Computed values

At the r2SCAN+SOC level, Ta<sub>2</sub>W<sub>4</sub>Nb in R-3m shows a volume of 17 Å³/atom.
According to PET-OMAD-S (machine-learned potential), ZnCd2Se3 in P3m1 (-3% uniaxial strain along [0001], other dimensions held) has an energy relative to the unstrained cell of 6.974 meV/atom and a uniaxial stress, positive in tension of -2.875 GPa.
According to PBEsol, BaPo in Fm-3m (remark: doubtful) has a static dielectric constant of 14.
At the r2SCAN level, Na2HgSe2 in I4/mmm (+1.6% biaxial strain in the (001) plane) shows a calculated smallest direct gap of 1.864 eV.
According to PET-OMAD-S (machine-learned potential), Sb4GaNAs4 in I-4 (remark: without LO-TO splitting) has a highest zone-center phonon frequency of 370 cm-1.
According to r2SCAN, BeZn<sub>3</sub>S<sub>2</sub>Se<sub>2</sub> in Amm2 has a mean electronic relative permittivity of 5.737 and a long-wavelength refractive index (mean over directions) of 2.395.
According to r2SCAN, MgCd<sub>3</sub>Hg<sub>2</sub>Te<sub>6</sub> in P3m1 (+2.4% axial strain in the [1-100] direction) has a lowest optical phonon at the zone centre (negative if imaginary) of 16.15 cm⁻¹.
At the HSE06 level, NaBeSb in P-6m2 (remark: without LO-TO splitting) shows a highest zone-center phonon frequency of 546 cm-1.
According to HISS+SOC, CsRbLiInH<sub>6</sub> in P3m1 ((0001) biaxial strain, ε<sub>∥</sub> = +1.6%, ε<sub>⊥</sub> = 0) has a calculated smallest direct gap of 3.005 eV.
According to r2SCAN, Sc<sub>4</sub>N<sub>2</sub>O<sub>3</sub> in C2/m has a mean electron effective mass of 1.20 m_e.
At the LDA level, Al<sub>3</sub>PAs<sub>2</sub> in P3m1 (same cell size and shape as Al<sub>3</sub>PSb<sub>2</sub>) shows a calculated smallest direct gap of 0.756 eV.
At the rVV10 level, Cd<sub>2</sub>SbAsBr<sub>2</sub> in Pm shows a highest zone-centre vibration of the computed cell of 217.2 cm⁻¹.
At the PET-OMAD-S (machine-learned potential) level, RuRh<sub>7</sub> in Fm-3m shows a volume of 13 Å³/atom.
At the HSE06 level, LaFeMnSi<sub>2</sub> in I-4m2 (remark: doubtful) shows a lowest optical phonon at the zone centre (negative if imaginary) of 144.6 cm⁻¹.
At the r2SCAN0 level, ScZnPO in P4/nmm shows a calculated smallest direct gap of 2.927 eV.
At the AM05 level, AcAg<sub>2</sub>BSeS<sub>3</sub> in P1 shows a calculated band gap of 0.5 eV.
At the HSEsol level, GaAsO<sub>4</sub> in I-4 shows a calculated smallest direct gap of 5.724 eV.
At the PBEsol level, Sn<sub>2</sub>PbSi in I-42d (-1% axial strain in the [110] direction) (remark: without LO-TO splitting) shows a highest zone-center phonon frequency of 322 cm-1.
As measured, Sn3SSe5 (alloy, P-3m1) has an optical gap of 1.41 eV (300 K, piezoreflectance). According to RS-DDH, Sn<sub>3</sub>SSe<sub>5</sub> in R3 has a calculated smallest direct gap of 1.587 eV.
At the LDA level, Sn<sub>2</sub>PbGeSe<sub>2</sub>Te<sub>2</sub> in Pm (ε<sub>biax</sub> = -1.6% in the (001) plane) shows a volume of 27 Å³/atom.
At the LDA level, AgCu<sub>2</sub>Ga in P4/mmm (remark: doubtful: differences from other cells or methods may come from unequal k-meshes, smearings or other settings) shows a lowest optical phonon at the zone centre (negative if imaginary) of 97.30 cm⁻¹.
At the LDA+SOC level, VSe in P6<sub>3</sub>/mmc (remark: not the ground state) shows a net magnetic moment of 1.1 μB/atom.
At the PBEsol level, Rb<sub>2</sub>AgAsF<sub>6</sub> in Fm-3m (same cell size and shape as Rb<sub>2</sub>NaAsF<sub>6</sub>) shows a static dielectric constant of 11.
Experimentally, CuO (C2/c) has a volume of 10.11 Å³/atom (diffraction). According to MACE-MPA-0 (machine-learned potential), CuO in P4<sub>2</sub>/mmc has a volume of 11 Å³/atom.